First-principles data

With r2SCAN+U+rVV10, with HSE06's ε∞, we obtain for CuAlF5 (No. 15) an εs of 6.

With r2SCAN+U, with HSE06's ε∞, we obtain for SrMn(CO3)2 (R-3c) an εs of 10.

With r2SCANh, we obtain for TiSn7O16 (Immm) an εs of 15.

Calculations on AlN (No. 156) with r2SCAN yield an εs of 8. As measured, AlN (P63mc) has a static permittivity of 9.1 (zero frequency).

Calculations on Ba2NiUO6 (Fm-3m) with r2SCAN+U, with HSE06's ε∞ yield an εs of 16.

With r2SCAN+rVV10, we obtain for Sr2YSb3Te8 (No. 12) an εs of 64.

With r2SCANh, we obtain for LiAlTiO4 (No. 62) an εs of 21.

With r2SCAN+U, we obtain for LiCu3Ti2O6 (C2/m) an εs of 20.

With r2SCAN+U, we obtain for brannerite-type ZnV2O6 an εs of 20. In experiments on it, the static permittivity is 14.6 (polycrystal, microwave dielectric measurement).

Calculations on MgSiAs2 (No. 33) with r2SCANh yield an εs of 10.

With r2SCANh, we obtain for BaAu2O4 (I41/a) an εs of 10.

With r2SCAN, we obtain for Zr3Pt3Sb4 (No. 220) an εs of 42.

Calculations on Ag7HgZrNb7O24 (No. 146) with r2SCANh yield an εs of 41.

With PBE0, we obtain for ordered CsRb1.5K0.5TaO4 (No. 146) an εs of 7.

With r2SCAN, we obtain for Mg3WN4 (No. 31) an εs of 9.

Calculations on ZnSiO3 (R3c) with r2SCAN yield an εs of 24.